First-principles data

With r2SCAN+U, we obtain for Ba₄FeO₅ [No. 63] a mean atomic volume of 19.7 Å³/atom.
With r2SCAN+U, we obtain for Bi₂CoFeO₆ [No. 8] a largest local moment of 3.71 μB, a saturation magnetic polarisation Js of 0.00 T and a ferromagnetic stabilization energy relative to the lowest competing magnetic order of -150 meV per magnetic atom.
As measured, CsAgCl2 (Cmcm) has an optical gap of 4.17 eV (powder, UV-vis spectrum). Calculations on CsAgCl2 [I-4m2] with HSE06 yield a theoretical E_gap of 4.16 eV.
Calculations on Na₂HgGeSe₄ [No. 82] with r2SCAN+rVV10 yield a theoretical Eg (direct) of 1.64 eV.
In experiments on BaF2 (Fm-3m), the cohesive energy is 5.297 eV per atom. In experiments on BaF2 (phase not stated), the density is 4886 kg/m³ (single crystal, cubic m3m). With PBE, we obtain for BaF₂ (barium fluoride) [No. 63] a theoretical density of 5.11 g/cc, a formation energy with respect to competing phases of 189 meV/atom and a cohesive energy (E_coh) of 5.11 eV per atom.
With PBEsol+DMFT at 1200 K, paramagnetic, we obtain for LaFeN₂ [No. 152] (double counting: following, kelvin: 1200) a DMFT bandgap Eg in the PM phase of 0.3 eV, a maximum persistent local moment μ_loc (one Cartesian component, paramagnetic DMFT) of 4.0 μB and a max. local √⟨m_z²⟩ (DMFT) of 4.08 μB.
Calculations on Rb₃YBr₆ [No. 14] with r2SCAN+rVV10 yield a mean atomic volume of 37.8 Å³/atom.
Calculations on ReP [P213] with r²SCAN yield a total magnetic moment per atom of 0.00 μB per atom.
With r²SCAN, we obtain for Be6B2O9 [P1] a bulk elastic modulus of 219 GPa.
Calculations on Li₄NbSe₂Cl₃ [No. 194] with r2SCAN+rVV10 yield a theoretical density of 3.78 g/cc, a formation energy with respect to competing phases of 4 meV/atom and a cohesive energy (E_coh) of 4.03 eV per atom.
Calculations on LuZrNS₂ [No. 14] with HSE06 yield a theoretical Eg (direct) of 3.05 eV, a theoretical density of 6.42 g/cc and a formation energy with respect to competing phases of 93 meV/atom.
Calculations on TiNbV₄ [No. 216] with PBE yield a formation energy from the elements of 0.01 eV per atom.
Calculations on Ba8Co8O23 [P63/mmc] with r2SCAN+U (remark: the magnetic order is undecided) yield a total magnetic moment per atom of 0.36 μB per atom.
With r²SCAN, we obtain for Th2Co9Ni8 [R-3m] a total magnetic moment per atom of 0.94 μB per atom.
With r²SCAN, we obtain for RbNaBe₂F₆ [No. 139] a formation energy from the elements of -3.33 eV per atom.
As measured, LiTaO3 (R3c) has a Young's modulus of 200 GPa (approximate value). As measured, LiTaO3 (trigonal, R3c) has a shear modulus of 92.02 GPa (298 K, Hill average of measured adiabatic single-crystal elastic constants). Calculations on paraelectric lithium tantalate with r²SCAN yield a modulus of rigidity of 112 GPa and an E of 273 GPa.
Calculations on Ba₂BN₂H₃ [No. 156] with HSE06 yield a theoretical E_gap of 3.66 eV.
Measurements on Sc2O3 (Ia-3) find a density of 3.864 g/cm³ (powder, given as specific gravity) and a cohesive energy of 7.07 eV per atom (heats of formation). With PBE, we obtain for Sc₂O₃ (scandia) [No. 70] a theoretical density of 3.53 g/cc and a cohesive energy (E_coh) of 6.92 eV per atom.
Calculations on ZrRuGe [No. 129] with r²SCAN yield a modulus of rigidity of 64 GPa and an E of 166 GPa.
With r2SCAN+rVV10, we obtain for NiFeSe₄ [No. 14] a theoretical density of 7.05 g/cc, a formation energy with respect to competing phases of 7 meV/atom and a cohesive energy (E_coh) of 3.78 eV per atom.
Calculations on Li₃NbO₄ (lithium orthoniobate) [No. 121] with HSE06 yield a theoretical Eg (direct) of 6.98 eV.
With PBEsol against the same mixture, we obtain for LiPd₂Si [No. 225] (compare: mixture) a PBEsol decomposition energy ΔE_decomp (compound minus competing-phase mixture) of -32 meV/atom.
With r2SCAN+rVV10, we obtain for Na3Mo2Br9 [Cm] a formation energy from the elements of -1.15 eV per atom.
Calculations on Be2C [Fm-3m] with r2SCAN+rVV10 yield a bulk elastic modulus of 208 GPa.